BEEF-vdW predicts that cubic Laves phase NdPt2 has a length of lattice vector a of 7.852 Å. Experiment gives NdPt2 (Fd-3m) a = 7.694 Å (diffraction).